crystal & symmetry & case & expt. & method & remark & result \\
\hline
SrMgZnSb2 & Cmc21 & - & - & r2SCAN & - & E$_{form}$ -0.71 eV atom⁻¹ \\
AgSnAs & C2 & on the lattice of AuSnAs & - & OFR2 & - & mean density of states in a window of roughly ±0.2 eV centred on E$_F$ 0.131 states/eV per atom \\
Pt3 Rh5 & I-4m2 & - & - & PBEsol & - & cell volume per atom 14.0 Å³ per atom \\
Cl6 In2 Rb1 Ti1 & R3 & (0001) plane strained biaxially by +1.5%, remaining dimensions unchanged & - & PBEsol+DMFT & - & max. long-lived d moment (PM state) 0.992 μ_B; maximum equal-time d-shell moment 1.385 μ_B \\
Ti7Mn2 & C2/m & +0.8% biaxial strain in the (001) plane & - & r2SCAN & - & cell volume per atom 15.6 Å³ per atom \\
ZnIn2SnN4 & Pm & - & - & r2SCAN & - & G$_{VRH}$ 60.06 GPa; VRH Young's modulus 157.8 GPa; Hill-averaged Poisson ratio 0.313; longitudinal wave velocity of the polycrystalline aggregate 5.749 km/s; polycrystalline transverse sound velocity 2.998 km/s; Θ$_D$ (elastic) 408.7 K \\
HfZr3Co4Fe4In4 & P-43m & - & - & MACE-MPA-0 (machine-learned potential) & - & longitudinal wave velocity of the polycrystalline aggregate 4.790 km/s; polycrystalline transverse sound velocity 2.575 km/s; Θ$_D$ (elastic) 341.2 K \\
C32H16O6 & P21/c & at 2 GPa & - & HSE06+D3(BJ) & without LO-TO splitting & maximum zone-center phonon frequency (no LO-TO splitting) 3269 1/cm \\
Al1 As3 B1 Ga1 & Cm & - & - & AK13 & - & electron effective mass m* 0.31 m0 \\
Co1 Ga1 Ge1 & P4/nmm & +2.4% equibiaxial strain in (001) & - & PBEsol & - & magnetization M 0.18 μB per atom \\
Hg1 Pb3 Se2 Te2 & Cmmm & (010) plane strained biaxially by +2.4%, remaining dimensions unchanged & - & r2SCAN & - & ⟨d$_{NN}$⟩ 3.087 Å; smallest first-neighbour distance of tellurium 3.025 Å; distance from tellurium to the furthest atom in its first coordination sphere 3.294 Å \\
Bi1 In1 Nb2 O8 & I-4 & - & - & PBEsol & - & electron effective mass m* 0.98 m0 \\
tungsten disulfide & P-6m2 & - & WS2 (phase not stated): smallest direct gap = 1.93 eV (single crystal, 5 K, exciton transition at K point, optical absorption); WS2 (single layer, P63/mmc): hole mass = 0.39 m_e (monolayer, film, 300 K, parabolic fit of ARPES bands) & HSEsol & - & calculated minimum vertical band gap 2.400 eV; orientationally averaged effective hole mass (harmonic average) 0.803 m0 \\
Br3 K1 Yb1 & Pm-3m & +0.75% equibiaxial strain in (111) & - & GAM & doubtful & orientationally averaged effective hole mass (harmonic average) 1.489 m0 \\
Cu2 Ti1 Zn1 & P4/mmm & fixed MnCu$_2$Zn cell & - & HSE12s & - & calculated E$_{gap}$ 0.00 eV \\
Sn1 W3 & Pm-3n & - & - & LDA & - & E$_{form}$ 0.31 eV atom⁻¹ \\
stishovite (SiO2) & P42/mnm & - & - & LDA & doubtful: it includes the strain energy of another functional's geometry & energy relative to the Pa-3 phase -350.6 meV atom⁻¹ \\
C$_8$H$_{10}$N$_2$O$_3$ & Cc & under 8 GPa pressure & - & rVV10 & doubtful: the cell isn't fully relaxed & lowest zone-center optical phonon frequency (negative if imaginary) 82.30 1/cm \\
ordered Be$_2$ZnSe$_{2.5}$Te$_{0.5}$ & P3m1 & +1% equibiaxial strain in (0001) & - & PET-OMAD-S (machine-learned potential) & - & E$_{strain}$ 1.785 meV atom⁻¹; mean in-plane stress (negative in compression) 1.438 GPa \\
Pt1 S1 Sb1 & P2$_1$3 & under 2 GPa pressure & - & MS-PBEl & - & cell volume per atom 19.6 Å³ per atom \\
Cu1 O2 Tl1 & P6$_3$/mmc & -1.5% equibiaxial strain in (0001) & - & PBEsol & - & E$_{strain}$ 2.946 meV atom⁻¹; mean in-plane stress (negative in compression) -1.857 GPa \\
Na2RbAsF6 & Fm-3m & - & - & HSE06 & - & reflectivity at 589 nm 3.307 %; index of refraction at 589 nm 1.445; k at 589 nm 0.000; index of refraction at 193 nm 2.001; k at 193 nm 0.351 \\
wadsleyite (magnesium orthosilicate) & - & - & refractive index = 1.702 (β, polycrystal, at 589 nm, mean index, very fine-grained pseudo-isotropic sample) & HSE06+BSE & - & RI at 589 nm (incl. excitons) 1.736 \\
Be1 Cd3 Mg2 Se6 & P3m1 & - & - & rSCAN & - & calculated minimum vertical band gap 1.493 eV \\
Ba1 Cr1 S2 & P4/nmm & - & - & r2SCAN+SOC & - & magnetization M 1.00 μB per atom \\
ordered YAs$_{0.5}$Sb$_{0.5}$ & P4/mmm & - & - & SevenNet-0 (machine-learned potential) & - & E$_{form}$ -1.31 eV atom⁻¹ \\
Cu7 Fe1 & Fm-3m & - & - & PBEsol+SOC & not the ground state & calculated E$_{gap}$ 0.00 eV \\
In2 N1 Zn1 & Cmcm & uniaxially strained by -1.5% along [100] & - & LDA & - & mean density of states in a window of roughly ±0.2 eV centred on E$_F$ 0.217 states/eV per atom \\
Ca1 Cd1 Si2 Zn1 & I-4m2 & - & - & PBEsol & - & lowest zone-center optical phonon frequency (negative if imaginary) -34.09 1/cm \\
ordered Hf$_{0.75}$Zr$_{0.25}$O$_2$ & P-4m2 & - & - & PBEsol & - & electron effective mass m* 0.93 m0 \\
Al6 Cu2 Ni1 Pt1 & P3m1 & -0.5% equibiaxial strain in (0001) & - & r2SCAN & - & cell volume per atom 14.6 Å³ per atom \\
Al1 Ga2 N3 & P3m1 & -2% equibiaxial strain in (0001) & Al1 Ga2 N3 (alloy, P63mc): band gap = 4.09 eV (film, photoluminescence peak) & PBE0 & - & calculated minimum vertical band gap 4.613 eV \\